{"formula": "Ce2BeAs2Te", "sg": "No. 187", "case": "at 4.5 GPa", "xc": "GGA-PBEsol", "largest atomic spin magnetic moment [Bohr magnetons]": 0.769}
{"formula": "ordered Ga0.5Al0.5Sb", "sg": "No. 26", "xc": "HSE06@PBE", "calculated lowest direct bandgap [eV]": 1.024}
{"formula": "ordered Zr0.5Ti0.5O2", "sg": "No. 119", "case": "-1.2% uniaxial strain along [110]", "xc": "DFT-LDA", "strain-induced change in total energy [meV atom⁻¹]": 0.780, "uniaxial normal stress (compression negative) [GPa]": -1.593}
{"formula": "ordered PbS0.8Se0.2", "sg": "No. 12", "case": "+1.5% biaxial strain in the (001) plane", "xc": "SevenNet-l3i5 (machine-learned potential)", "strain-induced change in total energy [meV atom⁻¹]": 3.337, "half-trace of the in-plane stress tensor (compression negative) [GPa]": 1.271}
{"formula": "SiNiGe", "sg": "No. 194", "xc": "GGA-PBEsol", "formation enthalpy [eV atom⁻¹]": 0.28}
{"formula": "VNbTi2N4", "sg": "No. 160", "case": "+3% biaxial strain in the (10-10) plane", "xc": "MACE-MPA-0 (machine-learned potential)", "strain-induced change in total energy [meV atom⁻¹]": 20.92, "half-trace of the in-plane stress tensor (compression negative) [GPa]": 11.52}
{"formula": "IrCoCl6", "case": "sheet, +2.25% biaxial strain in its plane", "xc": "GGA-PBE", "strain-induced change in total energy [meV atom⁻¹]": 6.843, "mean normal membrane stress (tension positive) [N/m]": 1.305}
{"formula": "SnZrPb2O6", "sg": "No. 38", "case": "-3% biaxial strain in the (100) plane, other dimensions held", "xc": "r²SCAN", "hole effective mass (harmonic mean over directions) [m_0]": 0.641, "half-trace of the in-plane stress tensor (compression negative) [GPa]": -12.06}
{"formula": "NiCoRu", "sg": "No. 107", "xc": "PET-OMat-S (machine-learned potential)", "atomic volume [Å3/atom]": 11.8}
{"formula": "AlTa2IrCo8", "sg": "Cm", "xc": "GGA-PBE", "magnetization M [μB/atom]": 0.55}
{"formula": "BeCl2", "sg": "No. 164", "xc": "PBEsol+D3(BJ)", "atomic volume [Å3/atom]": 16.2, "measured": "BeCl2 (Ibam): volume = 22.58 Å³/atom (diffraction)"}
{"formula": "PtTe2", "case": "sheet", "xc": "GGA-PBE", "electron affinity χ [eV]": 4.04}